PBEsol gives cubic hafnium(II) hydride a volume of 8.5 Å³ per atom. As measured, HfH2 (I4/mmm) has a volume of 8.79 Å³/atom (diffraction). r2SCAN gives ZrTi3Si8 [Amm2] a formation energy of -0.56 eV per atom. PBEsol predicts that MgZnSi2O6 [Cm, No. 8] (ε_biax = +1.5% in the (100) plane, all other strains zero) has an energy relative to the unstrained cell of 5.593 meV/atom and a mean in-plane stress, positive in tension of 6.134 GPa. HSE06@PBE gives CsLaS2 [R-3m] (+3% biaxial strain in the (0001) plane) a calculated band gap of 3.37 eV. PBE+D3 predicts that Zn4S2SeTe [P3m1, No. 156] has an electron effective mass of 0.14 electron masses. r2SCAN predicts that CoAgCu [P3m1, No. 156] (remark: doubtful: it includes the strain energy of another functional's geometry) has a formation energy of 0.28 eV per atom. PBE gives Na2TaNbO6 [R-3, No. 148] (remark: doubtful) an electron effective mass of 0.47 electron masses. PBE predicts that AgLiTaNbO6 [R3, No. 146] (in the unit cell of NaLiTaNbO6) has an electron effective mass of 1.79 electron masses. PBEsol gives a 2D slab of Mo2SeS3 (uniaxial strain of -1.6% parallel to the shortest primitive vector) an electron affinity of 3.99 eV. PBEsol predicts that Cd2C [Fm-3m, No. 225] has a volume of 16.2 Å³ per atom. PBEsol gives strontium dichloride [I41/amd, No. 141] a formation energy of -2.51 eV per atom. When SrCl2 (Fm-3m) is measured, the formation enthalpy is -828.4 kJ/mol (298 K). PBEsol gives SrCoSeO2 [P4/mmm, No. 123] (remark: doubtful: the average over energy may be far from the value at the Fermi level itself, and can even change the other way) a density of states within about 0.4 eV of the Fermi level of 0.786 states/eV per atom. PBEsol gives half-Heusler MnCoTe a density of states within about 0.2 eV of the Fermi level of 0.408 states/eV per atom, a mean Fermi velocity of 4.710 10⁵ m/s, a spin polarisation near the Fermi level of 100 % and a largest spin moment on one atom of 3.432 μB. SevenNet-l3i5 (machine-learned potential) predicts that Hf3ZrTiN5 [Imm2] (remark: without LO-TO splitting) has a highest zone-center phonon of 532 cm⁻¹. PBEsol gives Ag2In2Sn [Cm, No. 8] (biaxial ε∥ = +1%, (100) plane) a longest distance from In to its first shell of neighbours of 3.372 Å and a strain normal to the (100) plane of -2.406 %. HSE06@PBE predicts that Ba2ZrSnO6 [P4/mmm, No. 123] (biaxial ε∥ = +1.2%, (110) plane) has a calculated band gap of 4.98 eV. Experimentally, unstrained BaZr0.5Sn0.5O3 (alloy, Pm-3m) has a band gap of 4.2 eV (UV-vis diffuse reflectance at room temperature). SevenNet-l3i5 (machine-learned potential) predicts that rhombohedral perovskite lanthanum aluminium oxide has a formation energy of -3.32 eV per atom. In experiments on it, the formation enthalpy is -3588 kJ/mol for La2Al2O6 (298 K). PBEsol predicts that Li4TaCo3O8 [R-3m, No. 166] (-4.5% [0001] uniaxial strain) (remark: doubtful) has an energy relative to the unstrained cell of 11.86 meV/atom. r2SCAN predicts that SnSi11 [R3, No. 146] has a lowest optical phonon at the zone centre (negative if imaginary) of 90.11 cm⁻¹. PBEsol predicts that 8H-carborundum (initial structure: P63mc, variant 1) has a formation energy of -0.27 eV per atom. Measurements on SiC (cubic, beta, F-43m) find a formation enthalpy of -65.3 kJ/mol (298.15 K). PBEsol predicts that W2MoO9 [Cmmm, No. 65] (+0.75% [001] uniaxial strain) (remark: doubtful: the gap is so narrow that the bands may be inverted) has a hole mass (harmonic mean over directions) of 1.866 m_e. PBE0@PBE gives a sheet of GaS a calculated band gap of 3.94 eV. LDA predicts that Mn3ZnTe4 [P-43m, No. 215] (in the unit cell of ZnCd3Te4) has a density of states within about 0.2 eV of the Fermi level of 0.526 states/eV per atom, a spin polarisation near the Fermi level of -65.57 % and a largest spin moment on one atom of 4.236 μB. SevenNet-l3i5 (machine-learned potential) gives SnC2O6 [C2, No. 5] a formation energy of -1.05 eV per atom.